DFT results

[r2SCAN meta-GGA] α-LaI3O9, (1 0 1) surface (remark: perhaps lowered by a distortion): specific surface energy = 0.43 J m⁻²
[anisotropic Eliashberg theory in r2SCAN] Ni2SmGe2 (I4/mmm), spin-orbit: if heavy: r2SCAN superconducting critical temperature from the anisotropic Eliashberg equations with any spin–orbit coupling (SOC) correction applied = 0.8 K
[r2SCAN meta-GGA] ZnYCsTe3 (Cmcm): K_0 = 20 GPa
[r2SCAN meta-GGA] Cu3PSe3S (Cm): K_0 = 76 GPa
[r2SCAN meta-GGA] Ag2MgGeSe4 (I-4): ρ = 5.05 g/cm³, ΔE vs. competing phases = 11 meV/atom, cohesive energy of the solid = 3.23 eV/atom
[HSE06 hybrid DFT] AgSbTe (C2/m): atomic volume = 29.9 Å3/atom
[r2SCAN meta-GGA] NbPt2 (Immm): formation energy from the elements = -0.77 eV/atom
[r2SCAN+rVV10] ScMgSbTe (P63mc): K_0 = 58 GPa
[r2SCAN meta-GGA] CsCl-type IrGa (Pm-3m): K_0 = 246 GPa
[r2SCAN meta-GGA] NiSc2P (Amm2): ρ = 4.47 g/cm³, ΔE vs. competing phases = -15 meV/atom, cohesive energy of the solid = 5.11 eV/atom, density of states at the Fermi level = 0.48 per eV per atom
[Boltzmann equation in r2SCAN] In2SnO5 (I41/amd): coherence fraction κ_C/(κ_P + κ_C) at 300 K from r2SCAN BTE calculations = 22.44 %, ratio of maximum to minimum directional lattice thermal conductivity at 300 K from the Boltzmann transport equation with the r2SCAN functional = 2.52, smallest principal value of the lattice thermal conductivity tensor at 300 K from the Boltzmann transport equation with r²SCAN = 1.23 W/m-K, ⟨Γ/ω⟩ (phonon BTE, r2SCAN, 300 K) = 6.52 %, isotropic average of the lattice thermal conductivity at 300 K at the r2SCAN level = 2.47 W/m-K
[HSE06 with independent particles, at long wavelengths] ordered Ga0.5Al0.5N (P3m1): static birefringence Δn (HSE06, IPA) = 0.035, independent-particle refractive index n(λ → ∞) from the HSE06 band structure = 2.08
[the bands' velocities (r2SCAN, with PBEsol's spin-orbit correction)] Cu2Ni5Sb (I4/mmm): r2SCAN plasma energy including any spin-orbit correction = 3.92 eV
[r2SCAN meta-GGA] Hf2PbC (P63/mmc): shear elastic modulus = 82 GPa, modulus of elasticity = 205 GPa
[r2SCAN meta-GGA] In2MgN2 (R-3m), (10-14) surface: valence band maximum below the vacuum level = 4.07 eV
[fully quasi-harmonic phonons in HSE06 (with r2SCAN's k-mesh correction)] MgZn3Te4 (I-42m): mean linear thermal expansivity at T = 300 K from fully quasi-harmonic HSE06 phonons = 8.7 ×10⁻⁶ K⁻¹
[r2SCAN meta-GGA] Ru2LiSi (Fm-3m): atomic volume = 12.0 Å3/atom
[r2SCAN+U] AlCoLiF6 (P4_2nm): K_0 = 92 GPa
[r2SCAN meta-GGA] PtHf2 (I4/mmm): net magnetization = 0.00 μ_B/atom
[r2SCAN meta-GGA] TaZn2N3 (Cmc2_1): phonon thermal conductivity κ_ph in the direction where it is highest, from the Boltzmann equation with r2SCAN at 300 K = 25.07 W/m-K
[r2SCANh] Ga4SrO7 (C2/c): calculated bandgap energy = 4.14 eV
[r2SCAN meta-GGA] Hf4N (Pm-3m), (1 1 1) surface: work function = 4.33 eV
[r2SCAN meta-GGA] V3SiC (Cmcm): r2SCAN resistivity of a square wire of width 8 nm at 300 K, including any spin-orbit correction = 33.7 uOhm cm, τ_Drude (300 K, r2SCAN, SOC-corrected where applicable) = 10.2 fs, electrical resistivity due to phonon scattering at 77 K in the Ziman approximation, using r2SCAN with any correction for spin-orbit interaction = 4.05 uOhm cm, r2SCAN plasma energy including any spin-orbit correction = 3.12 eV, r2SCAN phonon-limited temperature coefficient of resistivity α at 300 K with any correction for spin-orbit coupling = 0.422 % per K, resistivity anisotropy ρ_max/ρ_min = 2.90
[r2SCAN meta-GGA] Li4MgHg3 (Immm), (015) surface: specific surface energy = 0.68 J m⁻²
[PBE0] sapphire (aluminium oxide) (remark: without LO-TO splitting): ω_max(Γ) = 762 cm-1; vs experiment: highest zone-centre phonon 751 cm⁻¹ (corundum, ceramic, Raman backscattering)
[r2SCAN meta-GGA] GaPr4Se3 (Pm-3m): K_0 = 70 GPa
[r2SCANh] zinc blende magnesium sulphide: formation energy from the elements = -1.68 eV/atom; vs experiment: MgS (rock salt, Fm-3m): formation enthalpy -1.79 eV/atom
[r2SCAN with the gap of HSE06, with independent particles] ordered Sr0.75Ca0.25HfO3 (Pm): maximum principal long-wavelength index of refraction = 1.96, WDD single-effective-oscillator energy E_o = 10.4 eV
[r2SCAN meta-GGA] alpha-PbO2-type calcium dichloride, (0 2 1) surface: specific surface energy = 0.34 J m⁻²
[r2SCAN+rVV10] Sn4Na3S8 (P2/m): modulus of elasticity = 55 GPa
[r2SCAN meta-GGA] K3Ta(O2)4 (I-42m): ρ = 3.93 g/cm³, ΔE vs. competing phases = 123 meV/atom, cohesive energy of the solid = 4.34 eV/atom
[r2SCAN meta-GGA] In5MgO8 (F-43m): r2SCAN resistivity of a square wire of width 8 nm at 300 K, including any spin-orbit correction = 79.9 uOhm cm, τ_Drude (300 K, r2SCAN, SOC-corrected where applicable) = 13.8 fs, electrical resistivity due to phonon scattering at 77 K in the Ziman approximation, using r2SCAN with any correction for spin-orbit interaction = 2.01 uOhm cm, r2SCAN plasma energy including any spin-orbit correction = 2.89 eV, relative temperature coefficient of the electron-phonon resistivity, d(ln ρ)/dT, at 300 K = 0.462 % per K, resistivity anisotropy ρ_max/ρ_min (r2SCAN, with any spin-orbit correction) = 1.00